DFT results

[HSE06] AuLuTe2 (P-3m1, No. 164): calculated smallest direct band-gap energy E_g,dir = 1.36 eV
[PBEsol] PtVTa2 (Ama2, No. 40): atomic volume = 16 A^3/atom
[r2SCAN] AlGa2Co4Mn (P4/mmm, No. 123): E_form = -0.3 eV per atom
[r2SCAN] ZnEuH4 (I41/a, No. 88): magnetic moment = 1.2 μB per atom
[r2SCAN] AlSbO4 (I41md): atomic volume = 10 A^3/atom
[HSE06] SnHf2S6 (P-3m1, No. 164): calculated E_g = 1.9 eV
[HSE06] ZnCaNH (P3m1, No. 156): calculated smallest direct band-gap energy E_g,dir = 2.98 eV
[r2SCAN] SnPtPa (P-62m, No. 189): theoretical density = 13.47 g/cm3, atomization energy per atom = 5.86 eV per atom, electronic DOS g(E_F) = 0.709 per eV per atom
[r2SCAN] Al4Cr2Sc (I4/mmm, No. 139), non-spin-polarized: theoretical density = 4.09 g/cm3, atomization energy per atom = 3.83 eV per atom, electronic DOS g(E_F) = 0.60 per eV per atom
[PBE] Ce2Si3 (Cmcm, No. 63): atomic volume = 21 A^3/atom
[r2SCAN+rVV10] AgSrSF (P4/nmm, No. 129): theoretical density = 5.53 g/cm3, decomposition energy ΔE_d (compound minus competing phases) = -28 meV atom⁻¹, atomization energy per atom = 4.57 eV per atom
[r2SCAN] Cs2PaF7 (Pmmn): atomic volume = 23 A^3/atom [expt.: Cs2PaF7 (C2/c): volume 18.07 Å³/atom (100 K, diffraction)]
[HSE06] CdCO3 (R32, No. 155): calculated smallest direct band-gap energy E_g,dir = 5.90 eV
[r2SCAN+rVV10] ReBr4 (Cmmm, No. 65): calculated E_g = 0.0 eV
[HSE06] FeNaO2 (Fd-3m, No. 227): redshift of the HSE06 gap E_g upon FM alignment of the moments = 0.36 eV, HSE06 energy gap of the FM spin configuration = 2.51 eV
[HSE06] CuCsTe4 (P212121, No. 19): calculated E_g = 1.0 eV
[r2SCAN] Mn4C (Pm-3m, No. 221): theoretical density = 6.02 g/cm3, decomposition energy ΔE_d (compound minus competing phases) = -30 meV atom⁻¹, atomization energy per atom = 4.18 eV per atom, electronic DOS g(E_F) = 0.42 per eV per atom
[r2SCAN+rVV10] BePO3F (P2221): magnetic moment = 0.0 μB per atom
[r2SCAN+rVV10] Zn3CaNa2As4 (Cm, No. 8): theoretical density = 4.82 g/cm3, decomposition energy ΔE_d (compound minus competing phases) = 85 meV atom⁻¹, atomization energy per atom = 2.75 eV per atom, electronic DOS g(E_F) = 0.10 per eV per atom
[HSE06] La4Ag6O4Se5 (I4/mmm): calculated E_g = 1.2 eV
[PBE] Eu2Rb3H7 (I4/mmm, No. 139): E_form = -0.3 eV per atom
[r2SCAN] Fe2LuGe2 (Pbcm, No. 57): calculated E_g = 0.0 eV [expt.: Fe2LuGe2 (I4/mmm): band gap 0 eV (metallic, no gap)]
[r2SCAN] Cs2(OH)2·H2O (C2): magnetic moment = 0.0 μB per atom
[PBE] TiTa2Os2 (R-3m): E_form = -0.4 eV per atom